When Ni$_{4}$Pt$_{3}$(010) surface (Immm, no. 71) (7.1 Å thick layer) is calculated with WC, the computed E$_{gap}$ is 0.0 eV. When Cd2Zn3S3Se2 (R3m) is calculated with SG4 (remark: doubtful), the orientationally averaged electronic relative permittivity ε$_{r}$,∞ is 6.975 and the isotropically averaged refractive index n(λ → ∞) is 2.641. When As substituting for Ge (site 1 of 3) in SiGe (P-6m2) (1 in 24) is calculated with HSE06 (remark: doubtful), the net spin magnetization integrated over the cell is 0.500 μB and the largest local magnetic moment (spin contribution) is 0.009 μB. We ran PBEsol on Ni$_{2}$SnS$_{3}$ (P$\bar{3}$m1, no. 164) (remark: doubtful) and found that its largest local magnetic moment (spin contribution) is 0.214 μB. We ran DD-r2SCANH on Be substituting for Ag in AgC4N3 (Ima2) (1 in 4) and found that its computed largest energy gap near the Fermi level is 2.878 eV, its computed energy separation between the highest filled and lowest empty states is 2.043 eV, its net spin magnetization integrated over the cell is 1 μB and its largest local magnetic moment (spin contribution) is 0.101 μB. We ran SevenNet-0 (machine-learned potential) on In$_{2}$CuPSe$_{2}$ (I$\bar{4}$m2, no. 119) and found that its V/N is 26 Å^3/atom. When Zn$_{3}$Hg$_{2}$Se$_{5}$ (Imm2, no. 44) is calculated with PBEsol (remark: doubtful: the gap is so narrow that the bands may be crossed or inverted), the computed direct gap E$_{g}$,dir is 0.133 eV. We ran HISS+SOC on CuSe$_{2}$Cl (P2$_{1}$/c, no. 14) and found that its computed E$_{gap}$ is 1.9 eV. Experimentally, CuSe2Cl (P21/c) has a band gap of 1.45 eV.